Computed values

Formula & Symmetry & expt. & Method & Result \\
\hline
Zn$_2$AuRb & R-3m, #166 & - & r2SCAN meta-GGA & density ρ 6.30 g/cm3; cohesive energy E$_c$ 2.02 eV per atom; total density of states (TDOS) at E$_F$ 0.312 per eV per atom \\
Ni$_2$RaGe & P6$_3$/mmc, #194 & - & r2SCAN meta-GGA & r2SCAN square-wire resistivity ρ (w = 8 nm, T = 300 K) 22.6 micro-ohm cm \\
Tl2Ge2Te3 & C2 & - & r²SCAN+rVV10 & min ω$_{opt}$(Γ) 23 cm^-1; highest zone-centre phonon wavenumber with the longitudinal-optical (LO) correction 176 cm^-1 \\
Ru$_4$TcNb$_4$Y & P4/m, #83 & - & r2SCAN meta-GGA & formation energy -0.32 eV per atom \\
SrAs & P6$_3$/mmc, #194 & - & r2SCAN meta-GGA & net magnetization 0.00 μ_B/atom \\
CeS$_2$ & Fm-3m, #225 & CeS2 (phase not stated): formation enthalpy = -153.9 kcal/mol (298 K) & r2SCAN meta-GGA & formation energy -2.02 eV per atom \\
Li4CaSb2 & P63/mmc & - & r2SCAN meta-GGA & atomic volume 22.1 Å³ per atom \\
LaCo2B2 & I4/mmm & band gap = 0 eV (metallic, no gap) & r2SCAN meta-GGA & calculated band gap 0.00 eV \\